DFT results

| formula | symmetry | case | experiment | method | remark | result |
|---|---|---|---|---|---|---|
| BiSb4S8 | F-43m | - | - | r2SCAN+rVV10 | - | calculated band gap 0.0 eV |
| Sc$_6$O$_5$N | C2/m | spin-orbit: if heavy | - | r²SCAN | - | logarithmic mean energy of the phonons that couple in r2SCAN, with any correction for spin-orbit coupling 34.0 meV; London penetration depth without defects in r2SCAN, with any correction for spin-orbit coupling 46 nm; coherence length without defects in r2SCAN, with any correction for spin-orbit coupling 168 nm; spread of the superconducting gap over the Fermi surface in r2SCAN, with any correction for spin-orbit coupling 57 %; product of λ and the phonons' mean square energy in r2SCAN, with any correction for spin-orbit coupling 752 meV²; thermodynamic critical field at 0 K 33 mT |
| HgS | C2/c | - | HgS (F-43m): volume 25.05 Å³/atom (diffraction) | r²SCAN | - | volume 26 Å³/atom |
| TiTa$_2$O$_7$ | C2/m | - | - | r2SCAN+U | - | electronic permittivity 4.68; lowest optical vibration -382 cm⁻¹; highest vibration at Γ, with the longitudinal shift 1053 cm⁻¹; largest principal refractive index 2.21; largest principal Born charge of Ti 10.40 e |
| Sr$_2$EuMgSi$_2$O$_8$ | P$\bar{3}$ | - | - | r²SCAN | the magnetic order is undecided | net moment 0.5 μB/atom |
| MgBeSi$_2$N$_4$ | Pmn2$_1$ | - | - | a fit to the RPA's screening (on r2SCAN's bands) | - | inverse range of the screening 1.44 Å⁻¹ |
| ordered Hf$_{0.5}$Ti$_{0.5}$O$_2$ | C2/c | - | HfTiO4 (orthorhombic alpha-PbO2 type, disordered, Pbcn): formation enthalpy -2034 kJ/mol (powder, 298 K, oxide-melt solution calorimetry with tabulated oxide enthalpies) | r²SCAN | - | energy of formation -3.6 eV/atom |
| ScTaBe$_7$ | R$\bar{3}$m | - | - | r²SCAN | - | bulk modulus 129 GPa |
| Ge$_2$As$_2$S$_7$ | Pc | (100) surface plane | - | r²SCAN | - | ionization energy 6.7 eV |
| Cs2Sn2O3 | R-3m | - | - | r²SCAN | - | calculated least direct gap 1.30 eV |
| YOI | Pnma | - | - | HSE | - | calculated band gap 4.3 eV |
| Pb$_2$Bi | P$\bar{3}$m1 | - | - | r²SCAN | - | energy of formation 0.1 eV/atom |
| Zr$_3$TiNbBeB$_9$ | P3m1 | - | - | r²SCAN | - | net moment 0.0 μB/atom |
| Mg$_2$Au | P4/nmm | - | - | r2SCAN, for the best-conducting or the mean polarisation | - | energy of the lowest plasmon for the best-conducting or the mean polarisation 9.61 eV |
| LiZnGa | P63/mmc | (11-24) surface | - | r²SCAN | - | work function 3.8 eV |
| KRuO$_3$ | Pm$\bar{3}$m | - | - | r²SCAN | - | calculated band gap 0.3 eV |
| AgCuWTe4 | I222 | - | - | HSE | - | calculated band gap 1.1 eV |
| Cs$_2$CdTe$_2$ | Ibam | - | - | r2SCAN+rVV10 | - | density 4.69 g/cm³; energy above competing phases -42 meV/atom; cohesive energy 2.67 eV/atom |
| ordered CaIn$_2$As$_{1.5}$P$_{0.5}$ | P3m1 | - | - | r2SCAN+rVV10 | - | shear modulus 36 GPa; Young's modulus 89 GPa |
| Na$_2$ZnPbSn$_4$ | P1 | temperature: 600, bands: hse06, doping: 19 | - | Boltzmann transport with scattering in proportion to the density of states (r2SCAN's bands fitted to HSE06's, with spin-orbit coupling) | - | Seebeck coefficient with 10¹⁹ electrons per cm³ at 600 K, with scattering in proportion to the density of states -215 μV/K; Seebeck coefficient with 10¹⁹ holes per cm³ at 600 K, with scattering in proportion to the density of states 250 μV/K |
| La$_2$BiTe$_3$ | P$\bar{4}$m2 | pair: Bi Te | - | PET-MAD, in a cluster expansion on structures that the potential relaxed and DFT didn't | not scaled to DFT | ordering energy by a learned potential's cluster expansion, scaled to DFT 97 meV per atom |
| SrCuB$_3$As | I4/mmm | (001) surface plane | - | r²SCAN | - | work function 3.9 eV |
| MnNi$_8$ | I4/mmm | - | - | r²SCAN | - | density 8.96 g/cm³; energy above competing phases 12 meV/atom; cohesive energy 4.57 eV/atom; states at Fermi level 0.82 per eV per atom |
| Th6Ni5Bi8 | I-4 | temperature: 300 | - | HSE | - | lattice thermal conductivity in its best direction at 300 K by the Boltzmann equation in HSE06 3.69 W/(m K); mean lattice thermal conductivity with one isotope of each element at 300 K by the Boltzmann equation in HSE06 3.61 W/(m K); share of the heat-carrying phonons' scattering that is by four-phonon collisions at 300 K by the Boltzmann equation in HSE06 5.5 %; free path beyond which half of the heat is carried at 300 K by the Boltzmann equation in HSE06 45.6 nm; lattice thermal conductivity along a at 300 K by the Boltzmann equation in HSE06 3.69 W/(m K); lattice thermal conductivity along b at 300 K by the Boltzmann equation in HSE06 3.69 W/(m K) |
| MgCoIn | P4$_2$/mmc | - | - | r²SCAN | - | calculated band gap 0.0 eV |
| Ti$_3$Nb$_3$W$_2$O$_{16}$ | C2 | - | - | optB86b-vdW | - | volume 11 Å³/atom |
| WGe$_2$ | P6$_2$22 | - | - | r²SCAN | - | net moment 0.0 μB/atom |
| Co$_2$GaGe$_2$ | P$\bar{3}$m1 | - | - | r²SCAN | - | resistivity at 300 K of a square wire 8 nm wide in r2SCAN, with any correction for spin-orbit coupling 24.7 μΩ cm; Drude lifetime of the electrons at 300 K in r2SCAN, with any correction for spin-orbit coupling 24.7 fs; phonon-limited resistivity at 77 K by Ziman's formula in r2SCAN, with any correction for spin-orbit coupling 1.70 μΩ cm; plasma energy in r2SCAN, with any correction for spin-orbit coupling 3.99 eV; rise of the phonon-limited resistivity with temperature at 300 K in r2SCAN, with any correction for spin-orbit coupling 0.370 % per K; ratio of the highest to the lowest resistivity by direction in r2SCAN, with any correction for spin-orbit coupling 1.94 |
| TlLa$_2$TaMo$_2$O$_{12}$ | P$\bar{1}$ | - | - | r²SCAN | - | shear modulus 25 GPa; Young's modulus 64 GPa |
| Mn3Fe4Co8Ga | P4/mmm | - | - | r²SCAN | - | net moment 2.0 μB/atom |
| MgCuSb | I$\bar{4}$c2 | - | - | r²SCAN | - | net moment 0.0 μB/atom |
| Ca4Pd3Ag | Im-3m | spin-orbit: if heavy | - | r²SCAN | - | resistivity at 300 K of a square wire 8 nm wide in r2SCAN, with any correction for spin-orbit coupling 24.9 μΩ cm |